Computed values

When cubic Pt$_{2}$AuBi$_{4}$ (Fd$\bar{3}$m, #227) is calculated with r²SCAN+rVV10, the calculated electronic band gap is 0.0 eV. We ran r²SCAN+U+rVV10 on monoclinic KCoRhCl$_{6}$ (C2, #5) and found that its energy above the convex hull is 25 meV/atom and its ρ is 3.01 g/cm^3. We ran r²SCAN+rVV10 on monoclinic K$_{2}$Pu$_{2}$ZrSe$_{6}$ (C2/m, #12) and found that its saturation magnetization is 0.34 T. We ran r²SCAN+U+rVV10 on monoclinic (NH$_{4}$)$_{2}$Co(SO$_{4}$)$_{2}$·6H$_{2}$O (P2$_{1}$/c, #14) and found that its calculated electronic band gap is 4.0 eV. When monoclinic Ca$_{3}$MoO$_{6}$ (C2/m, #12) is calculated with r²SCAN, the shortest Mo–O bond length is 1.92 angstrom and the shortest Ca–O bond length is 2.26 angstrom. We ran r²SCAN on scheelite CaWO$_{4}$ and found that its elastic modulus c$_{11}$ is 152 GPa, its elastic modulus c$_{12}$ is 66.2 GPa, its elastic modulus c$_{13}$ is 48.3 GPa, its elastic modulus c$_{33}$ is 135 GPa, its elastic modulus c$_{44}$ is 33.9 GPa and its elastic modulus c$_{66}$ is 42.0 GPa. Experiment gives CaWO4 (I41/a) a C11 of 146 GPa (tetragonal, single crystal, 298 K), a C12 of 55.4 GPa (single crystal, 293 K), a C13 of 50.4 GPa (single crystal, 293 K), a C33 of 130.2 GPa (300 K, ultrasound velocities), a C44 of 34 GPa (single crystal, 293 K) and a C66 of 38.7 GPa (tetragonal, single crystal, 298 K). When tetragonal Ir$_{2}$CrGa (P4/mmm, #123) is calculated with r²SCAN, the electronic density of states at the Fermi level N(E$_{F}$) is 0.32 per eV per atom. When tetragonal Fr$_{2}$NaNiF$_{6}$ (I4/mmm, #139) is calculated with r²SCAN+U shifted to the HSE06 gap, the refractive index at 589 nm (E ⊥ c) is 1.65 and the n (E ∥ c, λ = 589 nm) is 1.58. We ran r²SCAN on hexagonal FePt$_{3}$O$_{8}$ (P6$_{3}$mc, #186) and found that its net spin moment is 0.3 μ_B/atom. We ran r²SCAN on cubic ScRhCuIn (F$\bar{4}$3m, #216) and found that its reflectance at 450 nm is 45 %, its reflectance at 550 nm is 39 %, its reflectance at 633 nm is 46 % and its reflectance at 650 nm is 48 %. When orthorhombic V$_{2}$RhPd$_{2}$Pt (Pmc2$_{1}$, #26) is calculated with r²SCAN, the formation enthalpy is -0.4 eV atom⁻¹. When CsAgPuBr5 (C2/c) is calculated with r²SCAN+rVV10, the average electron effective mass is 28.00 mₑ.